First-principles data

r²SCAN predicts that ScTi3Pt3AuGe4 (space group Pmm2) has a formation energy of -0.90 eV atom⁻¹.

HSE06+D3 predicts that AlTe (space group C2/m) has a formation energy of -0.40 eV atom⁻¹.

r²SCAN predicts that Li4Ba6Sr6Ag2Sc6Hf3O24Te6 (space group F222) has a formation energy of -2.98 eV atom⁻¹.

GGA-PBEsol gives Na2BaGeTe4 (space group I-42m) a formation energy of -0.80 eV atom⁻¹.

r²SCAN+U gives Cr2Ti2O7 (space group P-1) a formation energy of -2.87 eV atom⁻¹.

r²SCAN predicts that MnCo2Ir6 (space group Cmcm) has a formation energy of -0.03 eV atom⁻¹.

r²SCAN gives Pt4Si7 (space group P63/mmc) a formation energy of -0.48 eV atom⁻¹.

r²SCAN+rVV10 predicts that ZnIn2S4 (space group P21/m) has a formation energy of -0.82 eV atom⁻¹.

r²SCAN gives Pt8Pb (space group R-3m) a formation energy of -0.01 eV atom⁻¹.

r²SCAN predicts that NiPd4Pt8Al (space group Amm2) has a formation energy of -0.24 eV atom⁻¹.

Experiment gives BP (F-43m) a formation enthalpy of -0.5984 eV/atom (298 K, fluorine combustion calorimetry). r²SCAN gives wurtzite BP (space group P63mc) a formation energy of -0.47 eV atom⁻¹.

r²SCAN predicts that YCuOTe (space group P4/nmm) has a formation energy of -2.02 eV atom⁻¹.

r²SCAN+rVV10 gives ordered Li4GeTe0.5Se3.5 (space group P21/m) a formation energy of -1.03 eV atom⁻¹.

r²SCAN gives K2MgI2Br2 (space group I4/mmm) a formation energy of -1.69 eV atom⁻¹.

r²SCAN predicts that Nb2Mo7RuB10 (space group P1) has a formation energy of -0.54 eV atom⁻¹.

r²SCAN+rVV10 gives CuMgZnTe3 (space group C2/m) a formation energy of -0.42 eV atom⁻¹.